formula & symmetry & system & theory & remark & result & experiment \\
\hline
Ba$_{2}$Lu$_{2}$Ag$_{2}$SeS$_{5}$ & Cm, no. 8 & - & DFT (r2SCAN) & - & lowest zone-center optical phonon frequency (negative if imaginary) 15.09 cm^-1; mean electronic dielectric constant ε$_{∞}$ 6.169; static refractive index n(0) averaged over directions 2.484 & - \\
MgScIrRh & F-43m & - & HSE12s & - & D(E) averaged from about 0.2 eV below to about 0.2 eV above E$_{F}$ 0.297 states/eV per atom; Fermi-surface average of v$_{F}$ 10.47 10⁵ m/s & - \\
nickel gallate (NiGa$_{2}$O$_{4}$) & P$\bar{3}$m1, no. 164 & - & rVV10 & - & total magnetic moment per atom 0.28 μB/atom & - \\
InGa$_{3}$P$_{2}$Sb$_{2}$ & Pm, no. 6 & - & HSEsol & - & lowest zone-center optical phonon frequency (negative if imaginary) 21.67 cm^-1 & - \\
Au$_{4}$Sc & I4/m, no. 87 & - & hybrid DFT (HSE06) & - & D(E) averaged from about 0.2 eV below to about 0.2 eV above E$_{F}$ 0.231 states/eV per atom & - \\
Ag3HfF7 & Cm & - & DFT (PBEsol) & - & Voigt–Reuss–Hill shear modulus 9.88 GPa; E$_{VRH}$ 27.37 GPa; Poisson's ratio (Voigt–Reuss–Hill average) 0.385; longitudinal wave velocity of the polycrystalline aggregate 2.828 km s⁻¹; v$_{t}$ (polycrystal) 1.223 km s⁻¹ & - \\
ScMnNiPt & F$\bar{4}$3m, no. 216 & on the lattice of ScMnRhPt & HISS & - & D(E) averaged from about 0.2 eV below to about 0.2 eV above E$_{F}$ 0.209 states/eV per atom; degree of spin polarisation around E$_{F}$ 84.78 %; largest atomic spin magnetic moment 4.513 Bohr magnetons & - \\
InB3Sb4 & Cm & - & DFT (LDA) & - & atomic volume 21.3 Å^3/atom & - \\
KBaHgSb & F$\bar{4}$3m, no. 216 & - & vdW-DF3-opt2 & - & CBM effective mass 0.19 m_0 & - \\
Cs$_{2}$Rb$_{2}$OI$_{2}$ & I4/mmm, no. 139 & - & DFT (PBEsol) & doubtful & static ε$_{r}$ 7.6 & - \\
W$_{3}$Mo & Cmmm, no. 65 & on the lattice of W3Cr & r²SCAN-L & - & D(E) averaged from about 0.2 eV below to about 0.2 eV above E$_{F}$ 0.465 states/eV per atom; Fermi-surface average of v$_{F}$ 7.820 10⁵ m/s & - \\
NaInAs2O7 & C2 & - & DFT (PBEsol) & - & atomic volume 13.3 Å^3/atom & NaInAs2O7 (C2/c): volume = 13.10 Å³/atom (293 K, diffraction) \\